{"compound": "In2Na2SiS6", "space_group": "Cc", "experiment": "band gap = 3.27 eV (monoclinic)", "method": "r2SCAN+rVV10", "calculated maximum gap around the Fermi energy [eV]": 2.803, "calculated highest occupied to lowest unoccupied eigenvalue gap [eV]": 2.803}
{"compound": "Cs2KInBr4", "space_group": "P2/m", "system": "neutral Cs-on-K antisite, 32-atom cell", "method": "HSE06", "calculated maximum gap around the Fermi energy [eV]": 3.691, "calculated highest occupied to lowest unoccupied eigenvalue gap [eV]": 3.691}
{"compound": "Sn2Pb2MgSe5", "space_group": "Imm2", "system": "neutral Se vacancy (V_Se) (next to 4 Pb and 2 Sn), 30-atom cell", "method": "HISS+SOC", "calculated maximum gap around the Fermi energy [eV]": 0.433, "calculated highest occupied to lowest unoccupied eigenvalue gap [eV]": 0.433}
{"compound": "silver(I) selenite (Ag2SeO3)", "space_group": "P2_1/c", "system": "substitutional P on the O site (P_O) (site 3 of 3), 4.17% P", "experiment": "undoped Ag2SeO3 (P21/c): band gap = 3.72 eV (powder, diffuse reflectance)", "method": "PBEsol", "calculated maximum gap around the Fermi energy [eV]": 1.301, "calculated highest occupied to lowest unoccupied eigenvalue gap [eV]": 0.000}
{"compound": "Ga6Te5Se", "system": "sheet", "method": "HISS", "calculated maximum gap around the Fermi energy [eV]": 2.471, "calculated highest occupied to lowest unoccupied eigenvalue gap [eV]": 2.471}
{"compound": "Bi2Mg2NaK", "space_group": "P4mm", "system": "neutral K vacancy (V_K), 24-atom cell", "method": "HSE06", "calculated maximum gap around the Fermi energy [eV]": 0.672, "calculated highest occupied to lowest unoccupied eigenvalue gap [eV]": 0.000}
{"compound": "RhAuO2", "space_group": "P6_3/mmc", "system": "neutral Au antisite on the Rh site (Au_Rh), 32-atom cell", "method": "HSE12s", "calculated maximum gap around the Fermi energy [eV]": 0.937, "calculated highest occupied to lowest unoccupied eigenvalue gap [eV]": 0.937, "total magnetic moment per cell [Bohr magnetons]": 2, "maximum site-projected spin moment [Bohr magnetons]": 0.951}
{"compound": "rhombohedral Bi2Se3", "space_group": "R-3m", "system": "Sc substituting for Bi, 25% Sc", "experiment": "undoped Bi2Se3 (rhombohedral alpha, R-3m): band gap = 0.35 eV", "method": "HSE06", "calculated maximum gap around the Fermi energy [eV]": 1.186, "calculated highest occupied to lowest unoccupied eigenvalue gap [eV]": 1.186}
{"compound": "SnGaBaH", "space_group": "P3m1", "method": "r2SCAN-L", "calculated maximum gap around the Fermi energy [eV]": 0.449, "calculated highest occupied to lowest unoccupied eigenvalue gap [eV]": 0.449}
{"compound": "M'-yttrium orthotantalate", "system": "substitutional Sb on the Ta site (Sb_Ta), 1 in 4", "experiment": "undoped YTaO4 (P2/c): band gap = 5.1 eV (powder, absorption edge and luminescence excitation)", "method": "HSE06", "calculated maximum gap around the Fermi energy [eV]": 5.688, "calculated highest occupied to lowest unoccupied eigenvalue gap [eV]": 5.688}
{"compound": "stannic sulfide (SnS2)", "space_group": "Fd-3m", "experiment": "SnS2 (P-3m1): band gap = 2.2 eV (n-type)", "method": "HSE06", "calculated maximum gap around the Fermi energy [eV]": 2.086, "calculated highest occupied to lowest unoccupied eigenvalue gap [eV]": 2.086}
{"compound": "VSc3O6", "space_group": "R-3", "system": "substitutional Hf on the vanadium site (Hf_V) (site 2 of 2), 1 in 4", "method": "B1WC", "calculated maximum gap around the Fermi energy [eV]": 2.117, "calculated highest occupied to lowest unoccupied eigenvalue gap [eV]": 0.623, "total magnetic moment per cell [Bohr magnetons]": 7, "maximum site-projected spin moment [Bohr magnetons]": 2.449}
{"compound": "Sb12P2Se14Te7", "space_group": "P1", "system": "middle pair", "method": "HSE06+D3(BJ)", "calculated maximum gap around the Fermi energy [eV]": 0.683, "calculated highest occupied to lowest unoccupied eigenvalue gap [eV]": 0.683}
{"compound": "Zn7MgS5Te3", "space_group": "Cm", "system": "substitutional As on the S site (As_S) (site 4 of 5), 1 in 10", "method": "r2SCAN", "calculated maximum gap around the Fermi energy [eV]": 1.439, "calculated highest occupied to lowest unoccupied eigenvalue gap [eV]": 0.000}
{"compound": "zinc-blende gallium mononitride", "system": "substitutional Li on the Ga site (Li_Ga), 1 in 16", "experiment": "undoped GaN (cubic, F-43m): band gap = 3.3 eV", "method": "BLYP+D3(BJ)", "remark": "doubtful: the moment doesn't fit the electron count, so bands are partly filled on this k-mesh", "calculated maximum gap around the Fermi energy [eV]": 1.770, "calculated highest occupied to lowest unoccupied eigenvalue gap [eV]": 0.000}
{"compound": "monoclinic distrontium silicate", "system": "substitutional Ru on the Sr site (Ru_Sr) (17-fold site), 1 in 8", "method": "TPSS", "remark": "doubtful: the run may have ended in a false, metastable or unconverged electronic or spin state", "calculated maximum gap around the Fermi energy [eV]": 0.982, "calculated highest occupied to lowest unoccupied eigenvalue gap [eV]": 0.319}